[GGA-PBEsol] tetragonal CoIn2Ni (space group P4/mmm, No. 123), (001)-plane biaxial strain: -2.4%, cell clamped out of plane: mean distance to the nearest neighbour = 2.632 Å, shortest distance from In to its first shell of neighbours = 2.629 Å, longest distance from In to its first shell of neighbours = 2.639 Å
[GGA-PBEsol] Cl2IPSc2, freestanding sheet, biaxial in-plane strain ε = +3%: mean distance to the nearest neighbour = 2.586 Å, height between the outermost atoms = 8.429 Å, shortest distance from Cl to its first shell of neighbours = 2.532 Å, longest distance from Cl to its first shell of neighbours = 2.544 Å
[revTPSS] cubic Ca2Ge: energy of formation = -0.63 eV/atom
[GW (G0W0@PBE)] tetragonal ordered Sc0.5Al0.5N (space group P4/mmm, No. 123), biaxially strained by -1.5% in the (100) plane: calculated band gap = 1.58 eV
[GGA-PBE] W2MoO9 (space group Cmmm), +1.6% uniaxial strain along [001]: longest distance from Mo to its first shell of neighbours = 1.945 Å, mean transverse strain = -0.111 %
[PET-OMAD-S (machine-learned potential)] tetragonal AlGaN6Sc4 (space group P4/nmm, No. 129), biaxially strained by +1.5% in the (100) plane: volume = 10.7 Å³/atom
[PET-OMAD-S (machine-learned potential)] orthorhombic C2Ge2Si3Sn (space group Amm2, No. 38): energy of formation = 0.38 eV/atom
[rigid-ion Morse (force field)] ZrGeO4 (space group C2/m) (remark: doubtful: it relaxed to a cell whose proportions differ from the given one's by over 8%): bulk modulus = 180 GPa; vs experimental value: ZrGeO4 (I41/a): bulk modulus 238 GPa (high-pressure angle-dispersive powder X-ray diffraction)
[r²SCAN] rhombohedral N8Si3Zr3 (space group R3, No. 146), (0001)-plane biaxial strain: +2.4%, cell clamped out of plane: mean distance to the nearest neighbour = 1.816 Å, shortest distance from N to its first shell of neighbours = 1.709 Å, longest distance from N to its first shell of neighbours = 1.986 Å
[SevenNet-l3i5 (machine-learned potential)] rhombohedral ordered AlP0.5As0.5 (space group R3m, No. 160): bulk modulus = 76 GPa
[MACE-MPA-0+D3(BJ) (machine-learned potential)] alpha-BiNbO4: energy relative to the P-4m2 structure = -191.8 meV/atom
[PET-OMAD-S (machine-learned potential)] trigonal GeO4Ti (space group P-3m1, No. 164), P = 2 GPa: volume = 22.0 Å³/atom